| compound | symmetry | system | method | remark | result | experiment |
|---|---|---|---|---|---|---|
| BeZnSi2As4 | I-4 | - | PBEsol | - | bulk modulus K 79 GPa | - |
| HfTiSb | P4/nmm | - | PET-MAD-S 1.6 (machine-learned potential) | - | single-crystal elastic constant C44 27.21 GPa; Hill-averaged Poisson ratio 0.418; speed of sound (longitudinal, polycrystalline) 3.797 km s⁻¹; vt (polycrystal) 1.425 km s⁻¹; elastic Debye temperature θD 177.1 K | - |
| WTlOI3Br | Cm | - | PET-MAD-S 1.6 (machine-learned potential) | doubtful: it includes the strain energy of another functional's geometry | E_mix (ref. WTlOBr4 and WTlOI4, both C2/m) 0.344 meV/atom | - |
| LiZn2GaO4 | I-42m | - | PBEsol+D3(BJ) | - | heat of formation -1.7 eV per atom | - |
| MgAgCu | P4/nmm | - | HISS+SOC | - | density of states within about 0.2 eV of the Fermi energy 0.254 states/eV per atom | - |
| SrCaSn2O6 | Pmc2_1 | - | PBEsol | - | heat of formation -2.3 eV per atom | - |
| LaHf2Zn3In6 | C2/m | - | r2SCAN+D3(BJ)-ATM+SOC | - | atomic volume 21 Å^3/atom | - |
| sphalerite-type cadmium telluride | - | P = 4 GPa | PBEsol | - | atomic volume 32 Å^3/atom | CdTe (F-43m) at ambient pressure: volume 34.01 Å³/atom (diffraction) |
| scandium oxyorthosilicate | Cmc2_1 | - | HSE06 | - | calculated minimum direct band gap 5.974 eV; harmonic average of the effective mass of holes over crystal directions 1.857 m_e; Hill-averaged shear modulus GH 78.05 GPa; Young's modulus (Voigt–Reuss–Hill average) 196.7 GPa; Hill-averaged Poisson ratio 0.260; speed of sound (longitudinal, polycrystalline) 8.197 km s⁻¹ | - |
| Ta8Cd | I4/mmm | - | r²SCAN | - | density of states within about 0.2 eV of the Fermi energy 0.827 states/eV per atom | - |
| BaSr3O4 | Cmmm | - | PBEsol+D3(BJ) | - | atomic volume 17 Å^3/atom | - |
| BeAuVO4 | I-4 | - | r²SCAN | - | heat of formation -1.9 eV per atom | - |
| BeHg2MgTe4 | I-4 | - | PBEsol | - | single-crystal elastic constant C13 36.65 GPa; single-crystal elastic constant C33 60.59 GPa; single-crystal elastic constant C44 22.65 GPa; Hill-averaged Poisson ratio 0.327; speed of sound (longitudinal, polycrystalline) 3.227 km s⁻¹; vt (polycrystal) 1.637 km s⁻¹ | - |
| CsInF2Cl2 | P4/mmm | - | r²SCAN | - | atomic volume 26 Å^3/atom | - |
| CoPt2Ni2 | I4mm | - | SevenNet-l3i5 (machine-learned potential) | - | single-crystal elastic constant C44 114.3 GPa; Hill-averaged Poisson ratio 0.348; speed of sound (longitudinal, polycrystalline) 4.636 km s⁻¹; vt (polycrystal) 2.238 km s⁻¹; elastic Debye temperature θD 319.7 K | - |
| CsLi2Au3Br6 | C2/m | - | MS-B86bl | - | harmonic average of the effective mass of holes over crystal directions 2.615 m_e | - |